DFT results

At the HSE06+D3 level, tetragonal Ag2BeGeTe4 (space group I-4, No. 82) shows a calculated lowest direct bandgap of 1.37 eV, a volumetric mass density of 6.18 g/cc and an energy above the lowest-energy combination of other phases of 19 meV atom⁻¹.
At the HSE06 level, monoclinic YbIr4Ge2P10 (space group C2/m, No. 12) shows a calculated lowest direct bandgap of 0.31 eV.
According to HSE06, rhombohedral NaBiSe2 (space group R-3m, No. 166) has a calculated lowest direct bandgap of 1.83 eV and a calculated E_gap with SO coupling of 1.08 eV.
According to HSE06, orthorhombic Mg2NbO2F3 (space group Pmn21, No. 31) has a calculated lowest direct bandgap of 2.38 eV.
According to r2SCANh, tetragonal GeSi4As4 (space group I-4, No. 82) has a calculated lowest direct bandgap of 1.96 eV and a volumetric mass density of 4.09 g/cc.
At the HSE06 level, monoclinic La2O2(O2) (space group C2/m, No. 12) shows a calculated lowest direct bandgap of 5.44 eV.
At the HSE06 level, orthorhombic titanyl nitrate (space group Cmc21, No. 36) shows a calculated lowest direct bandgap of 3.82 eV.
According to HSE06, 2H-Ge0.5Si0.5 has a calculated lowest direct bandgap of 1.06 eV, a volumetric mass density of 3.91 g/cc and an energy above the lowest-energy combination of other phases of 32 meV atom⁻¹.
At the r2SCANh level, delafossite CuRhO2 shows a calculated lowest direct bandgap of 2.52 eV, a volumetric mass density of 7.10 g/cc and an energy above the lowest-energy combination of other phases of -58 meV atom⁻¹.
Measurements on BaZrN2 (P4/nmm) find a smallest direct gap of 1.99 eV (298 K, diffuse reflectance). According to HSE06, tetragonal BaZrN2 (space group P4/nmm, No. 129) has a calculated lowest direct bandgap of 2.07 eV.
At the r2SCANh level, orthorhombic HgAl3BiSb2Te (space group Pmm2, No. 25) shows a calculated lowest direct bandgap of 0.41 eV, a volumetric mass density of 5.68 g/cc and an energy above the lowest-energy combination of other phases of 72 meV atom⁻¹.
At the HSE06 level, tetragonal cobalt thiogallate (space group I-4, No. 82) shows a calculated lowest direct bandgap of 3.34 eV, a volumetric mass density of 3.66 g/cc and an energy above the lowest-energy combination of other phases of -28 meV atom⁻¹.
According to HSE06, monoclinic PtP2S6 (space group C2, No. 5) has a calculated lowest direct bandgap of 2.13 eV.
According to HSE06, orthorhombic Sr3LuBi3 (space group Pnma, No. 62) has a calculated lowest direct bandgap of 1.56 eV.
According to r²SCAN, monoclinic GeTeO5 (space group C2/c, No. 15) has a calculated lowest direct bandgap of 2.59 eV.
According to r2SCANh, cubic PtSbAs (space group P213, No. 198) has a calculated lowest direct bandgap of 0.96 eV, a volumetric mass density of 10.73 g/cc and an energy above the lowest-energy combination of other phases of 20 meV atom⁻¹.
When KBiSe2 (R-3m) is measured, the band gap is 1.09 eV (powder, diffuse reflectance). When KBiSe2 (alloy, Fm-3m) is measured, the band gap is 0.84 eV (diffuse reflectance). According to HSE06, alpha-NaFeO2-type KBiSe2 has a calculated lowest direct bandgap of 2.11 eV and a calculated E_gap with SO coupling of 1.18 eV.
At the HSE06 level, half-Heusler ScNiBi shows a calculated lowest direct bandgap of 1.30 eV.
At the HSE06 level, Sr2MgCdSn4O12 (space group R3) shows a calculated lowest direct bandgap of 3.95 eV and a volumetric mass density of 6.09 g/cc.
In experiments on BeO (bromellite, P63mc), the band gap is 10.2 eV. According to HSE06, hexagonal beryllium oxide (space group P63mc, No. 186) has a calculated lowest direct bandgap of 9.55 eV.
According to HSE06, rhombohedral GaGe2As (space group R3m, No. 160) has a calculated lowest direct bandgap of 0.94 eV.
At the r²SCAN level, orthorhombic FeRuSi4 (space group Cmce, No. 64) shows a calculated lowest direct bandgap of 0.72 eV.
At the r2SCANh level, BeCdAs4 (space group F222) shows a calculated lowest direct bandgap of 2.03 eV, a volumetric mass density of 5.45 g/cc and an energy above the lowest-energy combination of other phases of 119 meV atom⁻¹.
According to HSE06, monoclinic Mg5CdS6 (space group C2/m, No. 12) has a calculated lowest direct bandgap of 3.07 eV and a calculated E_gap with SO coupling of 3.06 eV.